Calculated properties

- Ba3La4O24SrV8 (No. 123): r2SCAN atomic volume 11.9 Å³ per atom
- Si2Tl5 (No. 74): r2SCAN atomic volume 27.3 Å³ per atom
- PdGaS3 (Imm2): r²SCAN+rVV10 atomic volume 21.7 Å³ per atom
- Ge (P43212): HSE06 atomic volume 20.8 Å³ per atom [lab value: volume 20.45 Å³/atom (diffraction)]